Simulation summary

At the r2SCAN shifted to the HSE06 gap level, K4P4O12·2H2O (P-1) shows a refractive index at 589 nm in a direction 26° from the a axis of 1.50, a refractive index at 589 nm in a direction 22° from the b axis of 1.50 and a refractive index (589 nm, 11° from c) of 1.51.
At the r2SCAN+rVV10 level, Cs3Eu2Cl7 (I4/mmm) shows a magnetic moment on the europium atom of 6.83 Bohr magnetons.
At the DFT (r2SCAN) level, V2CoPd9 (P4/mmm) shows a ħω_p of 3.35 eV, a Fermi-surface rms average of v_F of 2.51 ×10⁵ m/s, a product of resistivity and mean free path of 12.2 ×10⁻¹⁶ Ω m², a lowest Drude plasma frequency of 2.02 eV, a max. plasma freq. of 3.84 eV and a figure of merit ρλ along the optimal transport axis of 9.44 ×10⁻¹⁶ Ω m².
At the r2SCAN+U level, GaGeMoO6 (P4_2nm) shows a bulk/shear modulus ratio of 1.89, a longitudinal speed of sound of 8.31 km/s, a shear-wave speed c_s of 4.63 km/s, an average elastic wave velocity v_m of 5.15 km/s, a Debye temp. of 709 K and a glass limit of κ_lat of 2.1 W/m·K.
At the DFT (r2SCAN) level, TaMo2B4 (Immm) shows an electric field gradient (EFG) V_zz at tantalum nuclei of 6.24 ×10²¹ V/m², an asymmetry parameter of the electric field gradient at Ta of 0.02, a magnitude of the Ta quadrupole coupling constant of 478 MHz, a highest Ta NQR frequency of 103 MHz, an electric field gradient (EFG) V_zz at molybdenum nuclei of 3.25 ×10²¹ V/m² and an asymmetry parameter of the electric field gradient at Mo of 0.24.
At the DFT (r2SCAN) level, Ru6PdP4 (P-6m2) shows an average Bader volume of Ru of 13.7 Å^3, an average Bader volume of Pd of 15.8 Å^3 and an average Bader volume of P of 12.5 Å^3.
According to r2SCAN+rVV10 shifted to the HSE06 gap, K3Na2GaBr6 (C2/m) has a n(0) of 1.76, a clamped-ion dielectric permittivity ε(∞) of 3.11, an index of refraction n for 589 nm light of 1.81, an optical birefringence (λ → ∞) of 0.016, a birefringence value (Δn) at λ = 589 nm of 0.018 and an Abbe number (ν_d) of 24.
At the r2SCAN+rVV10 shifted to the HSE06 gap level, Ca5Se4S (Immm) shows an energy at which direct absorption first reaches 1 per micrometre of 3.93 eV, a theoretical offset of the absorption onset above the band gap of 0.94 eV, an energy at which direct absorption first reaches 10 per micrometre of 4.05 eV, an α at 589 nm (direct transitions only) of 0.00 per μm and a maximum theoretical PV efficiency for a 0.5-micrometer-thick absorber (direct absorption only) of 0.1 %.
At the r2SCAN+U level, LaNiPoO6 (C2) shows a net magnetization of 0.093 T.
At the DFT (r2SCAN) level, MgAg5In2 (I4/mmm) shows a real part of the relative permittivity at 633 nm of -21 and an imaginary part of the dielectric function at 633 nm of 9.3.
According to r2SCAN+rVV10, PdTeBrCl (P-1) has an electron band mass of 0.64 m_e.
At the DFT (r2SCAN) level, BaCaMg (P4/nmm) shows a minimum Ca–Mg interatomic distance of 3.50 Å and a minimum Ba–Mg interatomic distance of 3.93 Å.
According to r2SCAN+U, Sr2MnMoO6 (P21/c) has a Curie–Weiss temperature of -87 K.
At the DFT (r2SCAN) level, langbeinite-type K2Mg2Be3F12 shows a mean atoms-in-molecules (AIM) charge on K of 0.92 e, a mean atoms-in-molecules (AIM) charge on Mg of 1.80 e, a mean atoms-in-molecules (AIM) charge on Be of 1.78 e and a mean atoms-in-molecules (AIM) charge on F of -0.90 e.
According to r2SCAN+U, NiHfF6 (R-3) has a single-crystal elastic constant C15 of -0.9 GPa.
At the DFT (r2SCAN) level, YFe2C2 (I4/mmm) shows a bulk modulus B of 178 GPa.
At the r2SCAN+rVV10 level, CsVSe3 (C2221) shows an E_f of -1.04 eV atom⁻¹.
At the r2SCAN+rVV10 level, Mg6BiSb (Amm2) shows a Fermi-level DOS including spin-orbit effects of 0.48 per eV per atom.
According to r2SCAN+rVV10 shifted to the HSE06 gap, C7H12O6 (P2_1) has a n(0) of 1.57, a clamped-ion dielectric permittivity ε(∞) of 2.46, an index of refraction n for 589 nm light of 1.58, an optical birefringence (λ → ∞) of 0.064, a birefringence value (Δn) at λ = 589 nm of 0.067 and an Abbe number (ν_d) of 71.
At the DFT (r2SCAN) level, HfCoSi2 (Immm) shows a wavelength of the dip in R(λ) of 690 nm and a reflectivity at the dip wavelength of 43 %.
According to DFT (r2SCAN), LaY2Au6 (Immm) has an optical absorption per unit volume of a small spherical particle in water between 400 and 700 nm of 23 μm²/μm³ and an optical absorption per unit volume of a small spherical particle in water between 700 and 1350 nm of 6.8 μm²/μm³.
According to DFT (r2SCAN), NbRuRhZn (F-43m) has a 3d orbital population per Zn atom (occupied states) of 9.9 and an occupied Zn 3d band centre relative to E_F of -7.40 eV.
According to DFT (r2SCAN), Ca2Au5Ga4 (Fmmm) has an E_f of -0.47 eV atom⁻¹.
Experimentally, WS2 (single layer, P63/mmc) has a hole mass of 0.39 m_e (monolayer, film, 300 K, parabolic fit of ARPES bands). Experimentally, WS2 (single-layer 2H, P63/mmc) has a hole mass of 0.45 m_e (monolayer, doped, 85 K, ARPES). According to r2SCAN+rVV10, WS2 (P-6m2) has an effective hole mass parallel to the ab plane of 0.71 m_e and a hole effective mass along the c axis of 0.99 m_e.